Crystal  Space group  Case  Functional  Remark  Result  expt.
hexagonal MgZnO2  P-6m2, No. 187  (10-10) biaxial strain, ε_∥ = +3%, ε_⊥ = 0  HSE06 hybrid DFT  -  calculated smallest direct gap 3.343 eV  MgZnO2 (alloy, P63mc): band gap = 4.5 eV (film)
MgHg3S3Se  R3m  -  r2SCAN50+SOC  -  calculated smallest direct gap 2.605 eV  -
trigonal CaInAlGe2  P3m1, No. 156  -  MACE-MPA-0 (machine-learned potential)  -  lowest optical phonon at the zone centre (negative if imaginary) 66.77 cm⁻¹  -
monoclinic LuH2O2Cl  P2_1/m, No. 11  -  DFT (PBEsol)  without LO-TO splitting  highest zone-center phonon frequency 3527 cm-1  -
rhombohedral Cs2K2BeAs2  R-3m, No. 166  -  TM  -  mean electron effective mass 0.29 m_e  -
ScNiCu  Cmcm  -  PET-OMat-S (machine-learned potential)  -  bulk modulus 113 GPa  -
trigonal NaFeO6Cl  P312, No. 149  -  LDA+U  -  net magnetic moment 0.22 μB/atom  -
rhombohedral Be2Hg2Se3Te  R3m, No. 160  -  PET-MAD-S 1.6 (machine-learned potential)  -  bulk modulus 52 GPa  -
tetragonal Al2Se2Te  I4_1md, No. 109  under uniaxial strain of -1.5% in the [100] direction  r2SCAN meta-GGA  -  static dielectric constant 7.5  -
cubic NaLaOsH6  F-43m, No. 216  -  PBEsol+D3(BJ)  -  volume 10.2 Å³/atom  -
Nb4AlGeC2  P-6m2  -  PET-OMat-S (machine-learned potential)  -  formation energy -0.55 eV/atom  -
orthorhombic Mo2RuNi  Cmmm, No. 65  -  DFT (PBEsol)  -  phonon-limited resistivity at 300 K 12.4 μΩ cm  -
Cs2RuZnC6N6  Fm-3m  -  DFT (PBEsol)  without LO-TO splitting  highest zone-center phonon frequency 2195 cm-1  -
rhombohedral LuAgSSe  R-3m, No. 166  -  r2SCANh  -  calculated smallest direct gap 2.522 eV  -
cubic LuNbO4  F-43m, No. 216  -  WC  -  Poisson's ratio (Hill average) 0.434; longitudinal speed of sound in a polycrystal 5.360 km/s; transverse speed of sound in a polycrystal 1.828 km/s; elastic Debye temperature 197.4 K  -
trigonal InB2AsSb2  P3m1, No. 156  -  DFT (PBEsol)  -  volume 20.4 Å³/atom  -